{"compound": "V2Te9", "space_group": "#15", "system": "neutral fluorine interstitial, 44-atom supercell, referenced to the pure elements", "method": "rVV10", "defect formation energy [eV]": -2.55}
{"compound": "TiRhAs", "space_group": "#216", "system": "(110) surface, 10.3 Å slab", "method": "PBEsol", "surface energy [J/m²]": 1.94}
{"compound": "Cd5S2SeTe2", "space_group": "#8", "system": "(010) surface, 8.7 Å slab", "method": "LDA", "electron affinity [eV]": 4.35}
{"compound": "ZrNi6Ge6", "space_group": "#162", "system": "substitutional aluminum impurity at the germanium site (site 2 of 3), 1/18 substitution", "method": "r2SCAN", "density of states within about 0.4 eV of the Fermi level [states/eV per atom]": 0.610}
{"compound": "NbPd12Sn3", "space_group": "#123", "system": "neutral tin-on-palladium antisite (site 2 of 5), 32-atom supercell, referenced to the pure elements", "method": "r2SCAN", "defect formation energy [eV]": 2.24}
{"compound": "Ca2CuGe2", "space_group": "#12", "method": "PET-OMAD-S (machine-learned potential)", "shear modulus (Hill average) [GPa]": 40.48, "Young's modulus (Hill average) [GPa]": 98.62, "Poisson's ratio (Hill average)": 0.218, "longitudinal speed of sound in a polycrystal [km/s]": 4.916, "transverse speed of sound in a polycrystal [km/s]": 2.951, "elastic Debye temperature [K]": 354.3}
{"compound": "Pd4CuSn", "space_group": "#12", "system": "(010) surface, 8.6 Å slab", "method": "AM05", "density of states within about 0.2 eV of the Fermi level [states/eV per atom]": 0.430}
{"compound": "Pt2B", "space_group": "#194", "system": "substitutional gold impurity at the platinum site, 1/16 substitution", "method": "r2SCAN", "substitution energy [eV]": 0.65}
{"compound": "RhGaSe3", "system": "ultrathin sheet", "method": "HSE12s", "ionization potential [eV]": 6.11}
{"compound": "platinum ditelluride", "space_group": "#164", "system": "substitutional lead impurity at the platinum site, 1/9 substitution", "method": "HSE06", "density of states within about 0.4 eV of the Fermi level [states/eV per atom]": 0.306}
{"compound": "RbY2TlS4", "space_group": "#187", "method": "LDA", "calculated band gap [eV]": 1.90}
{"compound": "6H-barium titanium oxide", "system": "substitutional vanadium impurity at the titanium site (site 1 of 2), 1/6 substitution", "method": "PBEsol", "remark": "doubtful: the cell's symmetry or starting geometry may have kept it from a lower structure", "substitution energy [eV]": 2.30}
{"compound": "MnPt2Ni9", "system": "(0001) thin film, approximately 12 Å thick, {111} in cubic notation, with iron replacing the outermost nickel", "method": "r2SCAN", "work function [eV]": 5.01}
{"compound": "Co2Ni3", "space_group": "#139", "system": "(110) surface, 6.9 Å slab", "method": "HSE06", "remark": "doubtful: the cells may be in different spin or electronic states, so their differences needn't come from the stated change", "density of states within about 0.2 eV of the Fermi level [states/eV per atom]": 0.140, "spin polarisation near the Fermi level [%]": 31.78}
{"compound": "CrGaB2O6", "space_group": "R-3", "system": "neutral B vacancy, 40-atom cell", "method": "HSE06", "remark": "doubtful", "calculated widest gap near the Fermi level [eV]": 2.243}
{"compound": "Ta3S4", "space_group": "#176", "method": "PET-MAD-S 1.6 (machine-learned potential)", "bulk modulus [GPa]": 99}
{"compound": "W3S4Te2", "space_group": "#8", "system": "ultrathin sheet, 1 ML", "method": "rVV10", "remark": "doubtful", "electron affinity [eV]": 3.31}
{"compound": "B1 hafnium mononitride", "method": "PBEsol", "density of states within about 0.4 eV of the Fermi level [states/eV per atom]": 0.305, "shear modulus (Hill average) [GPa]": 166.3, "Young's modulus (Hill average) [GPa]": 417.9, "elastic constant C11 [GPa]": 630.0, "elastic constant C12 [GPa]": 113.5, "elastic constant C44 [GPa]": 123.0, "experiment": "shear modulus 202 GPa (cubic), Young's modulus 530 GPa (fcc), C11 679 GPa (295 K, neutron scattering), C12 119 GPa (295 K, neutron scattering), C44 150 GPa (295 K, neutron scattering)"}
{"compound": "Ca2MgMoO6", "space_group": "#225", "method": "r2SCAN", "remark": "doubtful", "hole mass (harmonic mean over directions) [m_e]": 1.301}
{"compound": "strontium zirconium oxide", "space_group": "#62", "system": "substitutional sulfur impurity at the oxygen site (site 2 of 2), 1/24 substitution", "method": "HSE06", "lattice constant a [Å]": 5.911, "lattice constant b [Å]": 8.182, "lattice constant c [Å]": 5.862, "mean distance from the doped site to its 2 nearest neighbours [Å]": 2.420, "change in volume per atom [%]": 2.753}
{"compound": "ScFeIrRh", "space_group": "#216", "system": "neutral iridium vacancy, 32-atom supercell, referenced to the pure elements", "method": "PBEsol", "defect formation energy [eV]": 1.09}
{"compound": "ScTiNi2", "space_group": "#123", "method": "PBEsol", "volume [Å³ per atom]": 14.3}
{"compound": "LiCa2Y3S6", "space_group": "#12", "method": "r2SCAN+SOC", "volume [Å³ per atom]": 21.5}
{"compound": "NiAuSn3", "space_group": "#14", "system": "(110) surface, 9.2 Å slab", "method": "LDA", "work function [eV]": 4.24}
{"compound": "digallium pentatelluride", "space_group": "#87", "system": "substitutional tin impurity at the tellurium site (4-fold site), 1/20 substitution", "method": "HSE06", "lattice constant a [Å]": 8.139, "lattice constant c [Å]": 6.891, "mean distance from the doped site to its 4 nearest neighbours [Å]": 3.144, "change in volume per atom [%]": -0.020}
{"compound": "ScMnGe", "space_group": "#139", "method": "PBEsol", "density of states within about 0.4 eV of the Fermi level [states/eV per atom]": 0.893, "spin polarisation near the Fermi level [%]": -20.95, "largest spin moment on one atom [μB]": 1.880}
{"compound": "BaTiNiAs2", "space_group": "#119", "system": "(100) surface, 6.0 Å slab", "method": "PBEsol", "net moment [μB per atom]": 0.17}
{"compound": "CoCrAs2", "space_group": "#31", "system": "(010) surface, 10.7 Å slab", "method": "r2SCAN", "density of states within about 0.2 eV of the Fermi level [states/eV per atom]": 0.373, "spin polarisation near the Fermi level [%]": 17.59, "largest spin moment on one atom [μB]": 3.520}
{"compound": "Zr10Si7", "space_group": "P-31m", "method": "HSE06", "density of states within about 0.4 eV of the Fermi level [states/eV per atom]": 0.445}
{"compound": "BaPbTi2O6", "space_group": "#38", "method": "HSE06", "lattice constant a [Å]": 3.870, "lattice constant b [Å]": 7.758, "lattice constant c [Å]": 8.928}
{"compound": "HfPt3Pd4", "space_group": "#71", "system": "(010) surface, 8.0 Å slab", "method": "HSE06", "calculated band gap [eV]": 0.00}
{"compound": "HfZrSn2S8", "space_group": "#119", "method": "PET-MAD-S 1.6 (machine-learned potential)", "remark": "doubtful: the cell is unstable against strain in DFT", "shear modulus (Hill average) [GPa]": 19.11, "Young's modulus (Hill average) [GPa]": 53.27, "elastic constant C11 [GPa]": 129.6, "elastic constant C12 [GPa]": 39.09, "elastic constant C13 [GPa]": 58.27, "elastic constant C33 [GPa]": 212.2}